TiSi3C4 (P3m1); r2SCAN+rVV10; m_e* 0.91 m_e
FeCo, (110)-oriented slab, roughly 8 Å in thickness, outermost Fe sites occupied by Ga; RPBE; net spin moment 1.31 μB per atom
Sn2S2SeTe (P3m1), Bi-on-Sn substitution (next to 3 Se and 3 Te), 25% Bi-doped, at a (0001) biaxial strain of -0.75% (ordered structure's axes); revPBE+D3(BJ); average DOS within approximately ±0.4 eV of the Fermi level 0.315 states/eV per atom
CdSrPI (Pmm2), Hg-on-Cd substitution, sublattice concentration 1/8; GGA-PBEsol; a-axis length 4.497 Å; cell length b 4.989 Å; lattice constant c 6.885 Å; ⟨d⟩ from the doped site to its 2 NNs 2.417 Å; relative change in volume per atom 0.434 %
GaSc5N6 (P-3m1), C substituting for N (site 3 of 3), 4.17% C; DFT-LDA; a-axis length 3.130 Å; lattice constant c 15.10 Å; ⟨d⟩ from the doped site to its 6 NNs 2.168 Å; relative change in volume per atom 0.495 %
2H-SnS2 (P-3m1); GW (G₀W₀@PBE); calculated band gap E_g 1.97 eV [lab value: band gap 2.21 eV (single crystal, grown by chemical vapor transport)]
SnPb2SeTe2(100) surface (Imm2), t_film = 4.4 Å; r²SCAN; surface energy per unit area 0.20 J/m²
rock-salt RbF(001) surface (Fm-3m), t_film = 5.7 Å; r²SCAN; E_vac − E_VBM 5.98 eV
SnSc2O5(001) surface (Cmcm), t_film = 10.4 Å; DFT-LDA (remark: doubtful: it includes the strain energy of another functional's geometry); surface energy per unit area 1.59 J/m²
Ge2SbBiS5 (P3m1), freestanding sheet, 2L; rev-vdW-DF2; calculated band gap E_g 0.56 eV
CuAgAs2Te2 (Pmn21), Se-on-Te substitution (next to 3 Ag and 1 As), sublattice concentration 1/8; GGA-PBE; a-axis length 4.313 Å; cell length b 12.72 Å; lattice constant c 5.958 Å; ⟨d⟩ from the doped site to its 4 NNs 2.593 Å; relative change in volume per atom -1.484 %
PdNiGaAl (P4mm); GGA-PBEsol; elastic tensor component C13 157.2 GPa; elastic tensor component C33 201.2 GPa; elastic tensor component C44 86.76 GPa; ν_VRH 0.360; v_L (polycrystal) 5.379 km s⁻¹; aggregate shear-wave velocity V_S 2.515 km s⁻¹
white tin (Sn), (100) slab, t_film = 11.9 Å; GGA-PBE; calculated band gap E_g 0.00 eV [lab value: bulk Sn (I41/amd): band gap 0 eV (a metal, no gap)]
TiGeSi (P2), Sc substituting for Ti (next to 5 Ge, 5 Si and 4 Ti), 8.33% Sc; GGA-PBE; average DOS within approximately ±0.4 eV of the Fermi level 0.403 states/eV per atom
Sb2SeTe2 (R3m); rev-vdW-DF2; heat of formation -0.15 eV per atom
LiInOTe (Pmm2), Ga substituting for In, 1 in 8; MACE-MPA-0 (machine-learned potential) (remark: doubtful: it relaxed to a cell whose proportions differ from the given one's by over 8%); substitution energy -0.47 eV
In5P3As2(11-20) surface (R3m), t_film = 6.3 Å; GGA-PBEsol; surface energy per unit area 0.65 J/m²
AuSrSi3(100) surface (I4mm), t_film = 6.6 Å; r²SCAN; work function 3.98 eV
Ta5NbN6 (Pmm2), neutral N vacancy (site 3 of 4), 24-atom cell, from the pure elements; rev-vdW-DF2 (remark: doubtful: it includes the strain energy of another functional's geometry); energy of formation 5.19 eV
trigonal Te (P3121), neutral Te vacancy, 27-atom cell, from the pure elements; GGA-PBE (remark: doubtful); energy of formation 0.74 eV [lab value: Te (P3121): vacancy formation energy 0.8 eV (single crystal, approximate, from quenched-in acceptor concentration attributed to vacancies, quenching)]
SnGeSi4 (P21), neutral Sn vacancy, 24-atom cell, from the pure elements; SevenNet-0 (machine-learned potential); energy of formation 2.19 eV
GeSiO4(100) surface (Cmmm), t_film = 12.3 Å; PBE0@PBE; E_vac − E_VBM 9.83 eV
Ta2HfC3 (P2/m), neutral Ta vacancy (site 2 of 3), 24-atom supercell, elemental reference states; LAK (remark: doubtful: it includes the strain energy of another functional's geometry); energy of formation 4.36 eV
Sn2Ge5Si (P3m1); r²SCAN; a-axis length 4.135 Å; lattice constant c 13.71 Å